DFT results

PBEsol predicts that NaGaO2 (space group I-42d) (-2% biaxial strain in the (100) plane) (remark: without LO-TO splitting) has a highest optical phonon frequency at Γ of 719 cm^-1.
PBEsol gives SnZnZr (space group P6$_3$/mmc) (remark: without LO-TO splitting) a highest optical phonon frequency at Γ of 205 cm^-1.
HSE06 predicts that SnCoCl$_5$F (space group P1) (under 0.5 GPa) (remark: without LO-TO splitting) has a highest optical phonon frequency at Γ of 417 cm^-1.
PET-MAD-S 1.6 (machine-learned potential) predicts that VLiF$_6$ (space group Fm-3m) (remark: without LO-TO splitting) has a highest optical phonon frequency at Γ of 694 cm^-1.
HSE06 gives K$_2$SeCl$_4$ (space group I4/mmm) (remark: without LO-TO splitting) a highest optical phonon frequency at Γ of 270 cm^-1.
r2SCAN predicts that Ca2CN2BrI (space group Cm) (remark: without LO-TO splitting) has a highest optical phonon frequency at Γ of 2053 cm^-1.
PBEsol gives irarsite (IrAsS) (space group P2$_1$3) (remark: without LO-TO splitting) a highest optical phonon frequency at Γ of 390 cm^-1.
r2SCAN gives AlGaIn2P4 (space group P3m1) (remark: without LO-TO splitting) a highest optical phonon frequency at Γ of 439 cm^-1.
HSE06 predicts that Zn$_2$LaMg$_2$ (space group I4/mmm) ((110) in-plane biaxial strain of -3%) (remark: without LO-TO splitting) has a highest optical phonon frequency at Γ of 290 cm^-1.
HSE06 predicts that Al$_3$Ru$_2$ (space group I4/mmm) ((110) in-plane biaxial strain of -4.5%) (remark: without LO-TO splitting) has a highest optical phonon frequency at Γ of 477 cm^-1.
LDA predicts that ZnCaO$_2$ (space group P-4m2) (remark: without LO-TO splitting) has a highest optical phonon frequency at Γ of 511 cm^-1.
r2SCAN gives TaHfAlO$_6$ (space group P4$_2$nm) (remark: without LO-TO splitting) a highest optical phonon frequency at Γ of 851 cm^-1.
SevenNet-l3i5 (machine-learned potential) predicts that RhMnHf$_2$ (space group P4/mmm) (+0.8% uniaxial strain parallel to [110]) (remark: without LO-TO splitting) has a highest optical phonon frequency at Γ of 193 cm^-1.
Measurements on unstrained GaS (layered hexagonal, P63/mmc) find a highest zone-centre phonon of 359 cm⁻¹ (Raman spectroscopy). rev-vdW-DF2 predicts that hexagonal GaS (+1.5% uniaxial strain parallel to [0001]) (remark: without LO-TO splitting) has a highest optical phonon frequency at Γ of 354 cm^-1.
PET-OMAD-S (machine-learned potential) gives AuNa$_4$Br$_3$ (space group Cmmm) (remark: without LO-TO splitting) a highest optical phonon frequency at Γ of 201 cm^-1.
PET-OMAD-S (machine-learned potential) gives Rb2Na2SeTe (space group P4mm) (remark: without LO-TO splitting) a highest optical phonon frequency at Γ of 185 cm^-1.